Computed values

According to PBEsol, VZnLa2O6 (P4/mmm, #123) has a magnetic moment of 0.09 μB per atom. At the PBE level, Al3Cd10V2 (Pnnm, #58) shows a magnetic moment of 0.33 μB per atom. At the r2SCAN level, Co2SiO4 (Fd-3m) (+2.4% biaxial strain in the (110) plane) shows a magnetic moment of 0.86 μB per atom. At the PBEsol level, Ni2AuPt3Fe2 (Pmm2, #25) shows a magnetic moment of 1.11 μB per atom. At the PBE level, IrCo2 (I4/mmm, #139) (on the lattice of Co2Cu) (remark: doubtful) shows a magnetic moment of 0.88 μB per atom. According to PBEsol, L12 NiFe3 (on the lattice of Fe3Ga) has a magnetic moment of 2.09 μB per atom. According to SCAN, fct PtCo has a magnetic moment of 1.22 μB per atom. When it is measured, the net moment is 1.2 μB/atom. At the PBE level, CrCo2CGe (Cmcm, #63) shows a magnetic moment of 0.00 μB per atom. At the PBEsol level, AgMo2Te4 (Fd-3m, #227) shows a magnetic moment of 0.61 μB per atom. According to LDA, LiFeNO4 (Pnma) (remark: not the ground state) has a magnetic moment of 0.57 μB per atom. At the WC level, CaCdCo5Zn5 (P3m1) shows a magnetic moment of 0.52 μB per atom. According to PBEsol, IrLaBa2O6 (Fm-3m, #225) has a magnetic moment of 0.20 μB per atom. According to PBE, VWO4 (Cmmm, #65) has a magnetic moment of 0.35 μB per atom. At the LDA level, Mn3FeNi12 (P4/mmm) shows a magnetic moment of 1.04 μB per atom. According to HSE06, IrNa4O4 (I4/m, #87) has a magnetic moment of 0.33 μB per atom. According to PBE, Al3In2CuO8 (Cm, #8) (+1.6% biaxial strain in the (001) plane) has a magnetic moment of 0.01 μB per atom.